DFT results

| Compound | Space group | System | Functional | Remark | Calculated band gap [eV] | lab value |
|---|---|---|---|---|---|---|
| Ag2CdSnS3Se | Cm | - | HSE06 hybrid DFT | - | 1.17 | - |
| intermetallic Fe₃GaAl₂ | #123 | (001) biaxial strain, ε = -3.6% | HSE06 hybrid DFT | doubtful: the cell isn't fully relaxed | 0.00 | - |
| lithium tin nitride LiSnN | #186 | constrained to the LiGeN lattice | r²SCANh | - | 1.00 | - |
| Ga2 S1 Se1 | #160 | +1% [1-100] uniaxial strain, lateral dimensions fixed | TASK | - | 2.27 | - |
| Mg1 Se4 Te1 Zn4 | #8 | - | HSE06 hybrid DFT | - | 2.17 | - |
| S1 Se1 W1 | #160 | P = 2 GPa | DD-RSH-CAM | - | 1.32 | S1 Se1 W1 (R3m): optical gap = 1.77 eV (film, 1 layer, 295 K, micro-photoluminescence peak) |
| RbAgSe | P63/mmc | on the lattice of KAgSe | r²SCAN0 | - | 2.16 | - |
| intermetallic Ta₄CuAl₃ | #156 | - | HSE06 hybrid DFT | - | 0.00 | - |